In experiments on MnGa2Se4 (I-4), the band gap is 2.5 eV (single crystal, 298 K, optical absorption edge).
Q: What does SOGGA give for tetragonal MnGa2Se4 in I-4 (↑↑↓↓ spin order)?
A: The calculated band gap is 0.88 eV.

Q: What does r2SCAN+D3(BJ) give for triclinic C7H3ClN2O2 in P-1 (+0.75% biaxial strain parallel to (001))?
A: The calculated band gap is 2.87 eV.